Computed values

compound	space group	case	functional	remark	result	observed
HfTi2PdNi3P4	Pm	+2% biaxial strain in the (001) plane	optB88-vdW	-	electronic DOS in a window of about ±0.4 eV centered on the Fermi energy 0.402 states/eV per atom	-
barium orthosilicate (Ba2SiO4)	P2_1/m	-3.6% biaxial strain in (100), no Poisson relaxation	r2SCAN	-	calculated band gap 5.51 eV	-
red lead (Pb3O4)	P4_2/mbc	(100) biaxial strain, ε = +2%	PBEsol	doubtful	hole effective mass m_h* harmonically averaged over directions 1.074 m0	-
TaNb3As2P2	C2	(001) biaxial strain, ε = +1.5%	LDA	-	electronic DOS in a window of about ±0.2 eV centered on the Fermi energy 0.170 states/eV per atom	-
hcp Ru	P63/mmc	-1.5% uniaxial strain along [11-20]	SevenNet-0 (machine-learned potential)	-	V/N 13.9 Å^3/atom	unstrained Ru (P63/mmc): volume = 13.55 Å³/atom (diffraction)
Ti4W5	I4/mmm	uniaxial [100] strain of +3.6%, laterally clamped	HSE06	-	electronic DOS in a window of about ±0.2 eV centered on the Fermi energy 0.822 states/eV per atom; E(ε) − E(0) 17.43 meV per atom; applied uniaxial stress (σ > 0 for tension) 9.837 GPa	-
Co4Cu3	I4/mmm	-	EAM (force field)	-	elastic stiffness coefficient c44 89.40 GPa; Poisson's ratio (Hill) 0.318; aggregate compressional wave velocity V_P 5.005 km/s; transverse sound velocity v_t of the polycrystalline aggregate 2.585 km/s; θ_D from the mean sound velocity 382.3 K	-
ZnSnSCl2	Cmcm	+0.8% uniaxial strain along [001]	HSE06	-	calculated band gap 3.12 eV	-
Fe3Co3Ni4	P3m1	-	EAM (force field)	-	V/N 11.2 Å^3/atom	-
FeNb2S6	Cm	Cm order with 56% unlike pairs	rVV10	-	magnetization M 0.06 Bohr magnetons per atom	-
CaCuF6	R-3	-	SevenNet-0 (machine-learned potential)	without LO-TO splitting	top zone-centre optical mode 474 cm^-1	-
IrPtGe2Si2	R-3m	(0001) biaxial strain, ε = +2.4%	PBEsol	-	electronic DOS in a window of about ±0.2 eV centered on the Fermi energy 0.244 states/eV per atom; average in-plane stress (tensile positive) 4.409 GPa	-
AgAl2S4	P-42m	+0.5% biaxial strain in the (001) plane	HSE06	-	calculated band gap 0.00 eV	-
KLiMnO2	C2/m	ferromagnetic	HISS	-	average electron effective mass 0.48 m0	-
Cs2RbNbOF5	I4mm	-	r2SCAN	-	E_f -3.04 eV atom⁻¹	-
RhPtCuAl3	Pmm2	-	WC	doubtful: it includes the strain energy of another functional's geometry	E_f -0.26 eV atom⁻¹	-
C4H10F4GeS2	P2_1/c	P = 1.5 GPa	r²SCAN+D3(BJ)	-	calculated band gap 5.07 eV	-
CaAg2S2	P-3m1	-	r2SCAN	-	V/N 20.7 Å^3/atom	-
NbMo2C2	R-3m	-	PBEsol	without LO-TO splitting	top zone-centre optical mode 660 cm^-1	-
B2CS	I-42d	-	HSE06	-	V/N 8.7 Å^3/atom	-
brookite (titanium dioxide)	-	applied [010]–[001] shear of +2.25%	SCAN	-	hole effective mass m_h* harmonically averaged over directions 1.524 m0	unstrained TiO2 (anatase, I41/amd): hole mass = 0.8 m_e (298 K)
MnFe2Ni	P4/mmm	-	PBEsol	doubtful	E_f -0.01 eV atom⁻¹	-
NbWMo2Co12	P-6m2	-	PBEsol	-	E_f -0.15 eV atom⁻¹	-
La2Pd2Cd	P4/mbm	-	OFR2	-	calculated band gap 0.00 eV	-
MoPdS4	P2_1/c	-	HSE06	-	electronic DOS in a window of about ±0.4 eV centered on the Fermi energy 0.376 states/eV per atom	-
AgCuIn2	P-6m2	-	LDA	doubtful: it includes the strain energy of another functional's geometry	E_f 0.10 eV atom⁻¹	-
Mn5CoSi6	Immm	-	PBEsol+DMFT	not the ground state	highest long-lived on-site d-electron moment in the paramagnetic (PM) phase 1.184 Bohr magnetons; largest instantaneous d-shell magnetic moment 2.169 Bohr magnetons; ratio of the quasiparticle effective mass to the band mass 2.611	-
copper aluminum ditelluride (CuAlTe2)	R3m	-	WC	-	electronic DOS in a window of about ±0.2 eV centered on the Fermi energy 0.108 states/eV per atom	-
MgLaPtIn3	Pmma	-	r2SCAN	-	d_max from Mg to its first coordination shell 2.598 Å	-
LaFeO3	Imma	-0.8% biaxial strain in the (001) plane	PBEsol	doubtful	V/N 11.0 Å^3/atom	unstrained LaFeO3 (Pnma): volume = 12.10 Å³/atom (50 K, diffraction)
α-chromium	-	(001) biaxial strain, ε = +1%	PBEsol	-	V/N 11.3 Å^3/atom	unstrained Cr (Im-3m): volume = 11.99 Å³/atom (diffraction)
MgSn5O6	P4mm	+2% biaxial strain in (001), no Poisson relaxation	r2SCAN	-	calculated band gap 0.94 eV	-